First-principles data

* PtRuCaSi2 (I-4m2), neutral Ru antisite on the Pt site (Ru_Pt), periodic cell with 25 atoms: r2SCAN meta-GGA mean outward relaxation of the nearest neighbours around the defect -0.074 angstrom, largest displacement of a host atom 0.076 angstrom
* ZnCd3S4 (R3m), (11-20) facet, 8.1 Å slab: r2SCAN meta-GGA E_vac − E_VBM 6.29 eV
* AlAg (Fmm2), Au dopant on an Ag site (Au_Ag) (site 2 of 4), 1 out of 12: DFT-LDA (remark: doubtful: it includes the strain energy of another functional's geometry) substitution energy -0.65 eV
* Li2RbCsSe2 (P4mm), neutral Se vacancy (V_Se) (site 2 of 2), periodic cell with 48 atoms: DD-RSH-CAM+SOC theoretical maximum gap around the Fermi energy 2.251 eV, theoretical occupied-unoccupied gap 1.835 eV
* ScGaO3 (R3), neutral Ga interstitial, 40-atom cell: HSE06 hybrid DFT theoretical maximum gap around the Fermi energy 2.497 eV, theoretical occupied-unoccupied gap 1.599 eV, cell spin magnetic moment 1 Bohr magnetons, largest single-site spin moment (m_max) 0.109 Bohr magnetons
* SnInCu (P4_2/mmc), (101) facet, 3.6 Å slab: DFT (PBEsol) surface energy σ 0.66 J/m²
* ZrAuGa (Pnma), (001) surface, 11.8 Å film: DFT (PBEsol) theoretical band gap 0.00 eV
* Y2PdAg (P4/mmm), (110) surface, 5.0 Å film: DFT (PBEsol) average DOS within approximately ±0.2 eV of the Fermi level 0.977 states/eV per atom
* CuLaBaS3 (Pnma), Zn dopant on a Cu site (Zn_Cu), 1 out of 8: DFT (PBEsol) theoretical maximum gap around the Fermi energy 0.944 eV, theoretical occupied-unoccupied gap 0.000 eV
* Zn4S3Te (Amm2): HSE06 hybrid DFT theoretical maximum gap around the Fermi energy 1.699 eV, theoretical occupied-unoccupied gap 1.699 eV
* In8Te5SeS2, nanosheet: PET-MAD-S 1.6 (machine-learned potential) alloy formation energy referenced to the corresponding In4Se3S and In4Te3S sheets 0.331 meV atom⁻¹
* HfTiAsP (P-6m2), Sc substituting for Hf, 1 in 8: DFT (PBEsol) average DOS within approximately ±0.4 eV of the Fermi level 0.353 states/eV per atom
* ScLaO3 (P-6m2), neutral O vacancy (V_O), periodic cell with 45 atoms: r2SCAN meta-GGA (remark: doubtful: the moment doesn't fit the electron count, so bands are partly filled on this k-mesh) theoretical maximum gap around the Fermi energy 1.913 eV, theoretical occupied-unoccupied gap 0.000 eV [measured: undoped ScLaO3 (Pnma): band gap = 6.0 eV (onset of optical conductivity)]
* VZrHfSe6 (R3): r²SCAN+D3(BJ) mean atomic volume 23.4 Å³/atom
* Nb3Ta4C7 (R-3m): WC (remark: doubtful: it includes the strain energy of another functional's geometry) formation energy per atom -0.67 eV/atom
* HfPdNi (I4mm): PET-OMat-S (machine-learned potential) (remark: without LO-TO splitting) maximum zone-center phonon frequency (no LO-TO splitting) 188 cm-1
* NiZr5Sb3 (P6_3/mcm), Co dopant on a Ni site (Co_Ni), doped with 16.7% cobalt: HSE06 hybrid DFT average DOS within approximately ±0.4 eV of the Fermi level 0.492 states/eV per atom
* Y4GeSnSe2 (I-4m2), neutral Ge vacancy (V_Ge), 32-atom supercell, referenced to the pure elements: mBEEF (remark: doubtful: it includes the strain energy of another functional's geometry) defect formation enthalpy ΔH_f 2.46 eV
* Hf2C (R-3m), (11-20) facet, 8.2 Å slab: MVS electron work function 3.35 eV
* Zr4AlN3 (P63/mmc): r²SCAN+SOC average DOS within approximately ±0.4 eV of the Fermi level 0.260 states/eV per atom
* Ag4Au10ZrHf (Cmmm): SevenNet-l3i5 (machine-learned potential) transverse wave speed c_T in a polycrystalline solid 1.104 km/s, Debye temperature (elastic) 141.5 K
* PdNiPt10 (Cm): HSE06 hybrid DFT (remark: doubtful) net magnetic moment μ 0.30 Bohr magnetons per atom
* Co5Si (P4/mmm), (101) facet, 7.4 Å slab: DFT-LDA average DOS within approximately ±0.2 eV of the Fermi level 1.129 states/eV per atom, degree of spin polarisation around E_F -56.31 %, largest single-site spin moment (m_max) 1.823 Bohr magnetons
* GaMnTiC (P-6m2), neutral Ti vacancy (V_Ti), periodic cell with 32 atoms: r2SCAN meta-GGA average DOS within approximately ±0.4 eV of the Fermi level 0.493 states/eV per atom, degree of spin polarisation around E_F 9.61 %, cell spin magnetic moment 16.91 Bohr magnetons, largest single-site spin moment (m_max) 2.532 Bohr magnetons
* Ga2NiPd3La2 (P3m1): HSE06 hybrid DFT average DOS within approximately ±0.4 eV of the Fermi level 0.475 states/eV per atom
* Cu2Ba3Rb2Sb2S10 (C2/m), neutral Sb antisite on the S site (Sb_S) (next to 1 Cu and 1 S), 38-atom supercell, referenced to the pure elements: r²SCAN+D3(BJ)-ATM (remark: doubtful: it includes the strain energy of another functional's geometry) defect formation enthalpy ΔH_f 1.85 eV
* Ti4NbN4 (I4/m): DFT (PBEsol) average DOS within approximately ±0.2 eV of the Fermi level 0.487 states/eV per atom, isotropic shear modulus μ (Hill approximation) 153.7 GPa, E_VRH 386.3 GPa, second-order elastic constant C11 513.2 GPa, second-order elastic constant C12 145.2 GPa, second-order elastic constant C13 150.2 GPa
* Sn6Nb6Sr (P6/mmm), neutral Sn vacancy (V_Sn) (site 2 of 3), 26-atom supercell, referenced to the pure elements: optB88-vdW (remark: doubtful: it includes the strain energy of another functional's geometry) defect formation enthalpy ΔH_f 3.39 eV
* Pb3SSe2 (P2_1/m), (010) facet, 8.5 Å slab: optPBE-vdW E_vac − E_VBM 4.90 eV
* Ni3Ta, (0001)-oriented film, approximately 13 Å thick: BEEF-vdW electron work function 5.13 eV
* ZnCu2SiSe2Te2 (Fmm2): TASK theoretical maximum gap around the Fermi energy 0.841 eV, theoretical occupied-unoccupied gap 0.841 eV
* VZr6Te2 (P-62m), Br dopant on a Te site (Br_Te), doped with 16.7% bromine: DFT (PBEsol) average DOS within approximately ±0.4 eV of the Fermi level 0.899 states/eV per atom